Task: estimate the WC result for gamma''-NbNi3 (I4/mmm).
Answer: density of states N(E) averaged over approximately EF ± 0.2 eV 0.435 states/eV per atom and mean Fermi speed 3.900 10⁵ m/s

Task: estimate the LDA result for Si2N2O (Cmc21) (uniaxial strain ε = -2% along [100]).
Answer: V/N 11.7 Å³ per atom
When unstrained Si2N2O (Cmc21) is measured, the volume is 11.76 Å³/atom (diffraction).

Q: What does LDA give for ScGe (Fm-3m) (remark: without LO-TO splitting)?
A: The ω_max(Γ) is 258 cm-1.

Q: What does PBEsol give for KRbCo2O3 (R-3m) (in the unit cell of KRbSn2O3)?
A: The density of states N(E) averaged over approximately EF ± 0.2 eV is 0.537 states/eV per atom, the DOS spin polarization near EF is -22.67 % and the largest local magnetic moment (spin contribution) is 1.265 Bohr magnetons.

Task: estimate the HSE06@PBE result for CdZn5O6 (Cm).
Answer: computed direct gap Eg,dir 2.047 eV

Task: estimate the PET-MAD-S 1.6 (machine-learned potential) result for Al2PAs (C2).
Answer: incompressibility 73 GPa

Task: estimate the r2SCAN+rVV10 result for SnMoS4 (P2/m).
Answer: average distance from the S site to its 3 nearest neighbors 2.511 Å

Task: estimate the revPBE result for InGa4BN6 (Cm).
Answer: harmonic average of the effective mass of holes over crystal directions 0.498 m_0

Q: What does r2SCAN give for rutile GeO2 (external pressure of 9 GPa)?
A: The harmonic average of the effective mass of holes over crystal directions is 1.264 m_0.

Task: estimate the LDA result for TaIrSi (Pnma).
Answer: density of states N(E) averaged over approximately EF ± 0.4 eV 0.322 states/eV per atom

Q: What does r2SCAN give for WCS (C2/m)?
A: The lattice parameter a is 8.329 Å, the b-axis length is 3.094 Å, the lattice parameter c is 6.537 Å, the ρ_calc is 10.62 g/cc, the mean nearest-neighbour distance is 2.070 Å and the angle between the a and c axes of the conventional cell is 122.2 deg.

Q: What does rigid-ion Morse (force field) give for BaCaTi2O6 (Fm-3m) (+1.5% biaxial strain in the (111) plane, other dimensions held)?
A: The strain energy per atom is 6.892 meV per atom and the average of the two in-plane principal stresses (tension taken as positive) is 5.843 GPa.

Q: What does PBEsol give for SnSi3O8 (P2/m)?
A: The computed VBM–CBM gap is 2.98 eV.

Task: estimate the SevenNet-0+D3(BJ) (machine-learned potential) result for CsSrI3 (Pm-3m).
Answer: GH 4.77 GPa, Young's modulus (Voigt–Reuss–Hill average) 12.87 GPa, elastic stiffness constant C11 32.96 GPa, elastic stiffness constant C12 4.58 GPa, elastic stiffness constant C44 1.81 GPa and νH 0.347

Q: What does r2SCAN give for Bi2RuFeO6 (R3) (uniaxial strain ε = -1.6% along [0001])?
A: The average transverse strain is 0.363 %.

Q: What does PBE give for Ni3Fe (R-3m)?
A: The ΔHf is -0.02 eV atom⁻¹.

Q: What does HSE06 give for Bi2O3 (P-3m1)?
A: The computed direct gap Eg,dir is 2.441 eV.
When Bi2O3 (β, tetragonal, P-421c) is measured, the band gap is 2.58 eV.

Q: What does optB88-vdW give for WMo3Te8 (Imm2) (-1.2% biaxial strain in the (001) plane)?
A: The computed direct gap Eg,dir is 0.907 eV.

Task: estimate the PBEsol result for MnCoPd3Ni3 (P-4m2).
Answer: density of states N(E) averaged over approximately EF ± 0.2 eV 1.140 states/eV per atom, DOS spin polarization near EF -63.03 % and largest local magnetic moment (spin contribution) 3.484 Bohr magnetons

Q: What does PW91 give for Ba2ZrPbO6 (P4/mmm) (uniaxial strain ε = -1.5% along [001])?
A: The V/N is 15.8 Å³ per atom.

Task: estimate the optB88-vdW result for HgZn4As3 (P4/mmm) (remark: without LO-TO splitting).
Answer: ω_max(Γ) 207 cm-1

Task: estimate the r2SCAN+D3(BJ) result for NbWSSe3 (P3m1) (biaxially strained by +2% in the (0001) plane).
Answer: strain perpendicular to the (0001) plane -0.617 %

Task: estimate the GW (G0W0 from PBE) result for Ba2LaTaO6 (Fm-3m).
Answer: computed VBM–CBM gap 4.84 eV

Task: estimate the HSE06@PBE result for Sn3PtSe8 (C2/m) (biaxially strained by +0.5% in the (001) plane).
Answer: computed direct gap Eg,dir 1.378 eV